DFT results

* 1:2 ordered perovskite Ba<sub>3</sub>MgNb<sub>2</sub>O<sub>9</sub>: HSE06 static relative permittivity 41.8 [experiment: static permittivity 31 (ceramic, microwave frequency)]
* monoclinic Cu<sub>2</sub>GeS<sub>3</sub>: revTPSS formation enthalpy -0.22 eV/atom [experiment: formation enthalpy -226 kJ/mol (298 K, EMF)]
* spinel CdSc<sub>2</sub>S<sub>4</sub>, structure relaxed at the r²SCAN level: HSE06 calculated energy gap 1.98 eV [experiment: band gap 2.3 eV (spinel)]
* wurtzite-stannite Cu<sub>2</sub>CdGeS<sub>4</sub>: BLYP unit-cell parameter a 7.930 Å, lattice parameter b 6.777 Å, c lattice constant 6.486 Å [experiment: a = 7.702, b = 6.549, c = 6.293 Å (orthorhombic wurtzite-like, diffraction, on the paper's own axes)]
* NbFeSb [F-43m]: HSEsol unit-cell parameter a 5.838 Å [experiment: a = 5.953 Å (polycrystal, X-ray diffraction)]
* cubic HgF<sub>2</sub>: vdW-DF3-opt2 formation enthalpy -1.49 eV/atom [experiment: formation enthalpy -422.6 kJ/mol (cubic, 298 K)]
* bismuthinite (Bi<sub>2</sub>S<sub>3</sub>): PBE atomic volume 26.7 Å³ per atom [experiment: volume 25.11 Å³/atom (diffraction)]
* filled skutterudite LaFe<sub>4</sub>Sb<sub>12</sub>: PBE longitudinal sound velocity 4.58 km/s, shear sound velocity 2.70 km/s, Debye characteristic temperature 313 K [experiment: longitudinal speed of sound 4.6 km/s (skutterudite, 298 K, 99% dense), transverse speed of sound 2.71 km/s (skutterudite, 298 K, 99% dense), Debye temperature 305 K]
* schreibersite (Fe<sub>3</sub>P): HSE06 net spin moment 2.23 μB/atom [experiment: saturation moment per atom 1.44 μB (saturation, extrapolated)]
* hexagonal GaN, structure relaxed at the r²SCAN level: r2SCAN with independent particles and HSE06's gap, at long wavelengths refr. index 2.22, optical anisotropy Δn 0.0259 [experiment: refractive index 2.5 (298 K)]
* Ru<sub>3</sub>Sn<sub>7</sub> [Im-3m]: rev-vdW-DF2 formation enthalpy -0.19 eV/atom
* SnGeS<sub>3</sub> [P2<sub>1</sub>/c]: OFR2 calculated lowest direct bandgap 1.67 eV [experiment: band gap 2.23 eV]
* Heusler Pd<sub>2</sub>TiSn [Fm-3m]: PBE net spin moment 0.00 μB/atom
* CaZnOS [P63mc], on the r2SCAN structure: G0W0 from r2SCAN, plus r2SCAN's shift by spin-orbit coupling calculated energy gap 4.54 eV [experiment: band gap 3.7 eV (experimental value quoted from Sambrook et al. 2007)]
* Ca2CuO3 [Immm]: PBE0 compression modulus 123 GPa
* CsLaP<sub>4</sub>O<sub>12</sub> [P2<sub>1</sub>], structure relaxed at the r²SCAN level: DD-r2SCANH with spin-orbit coupling calculated energy gap 9.70 eV
* chalcopyrite CuInSe<sub>2</sub>: B3LYP calculated energy gap 0.91 eV [experiment: band gap 1.02 eV (chalcopyrite, approximate)]
* GdScS3 [Pnma]: HSEsol (remark: in its own antiferromagnetic order) net spin moment 0.00 μB/atom
* K3Ta2AsSe11 [Cc]: r2SCANh calculated lowest direct bandgap 2.11 eV
* A15 V<sub>3</sub>Ga: r2SCAN unit-cell parameter a 4.816 Å [experiment: a = 4.819 Å (A15)]
* ZrSiS [P4/nmm]: B3LYP Debye characteristic temperature 542 K
* Tl4CdI6 [P4/mnc]: B3LYP (remark: it relaxed far from the starting structure) calculated energy gap 3.54 eV [experiment: band gap 2.8 eV (direct)]
* zircon-type YVO<sub>4</sub>, structure relaxed at the r²SCAN level: LAK calculated energy gap 3.45 eV [experiment: band gap 3.8 eV (zircon, single crystal, optical absorption and reflectance)]
* CdSb [Pbca]: revPBE elastic stiffness constant C<sub>33</sub> 57.6 GPa, elastic stiffness constant C<sub>44</sub> 13.0 GPa, elastic stiffness constant C<sub>66</sub> 17.6 GPa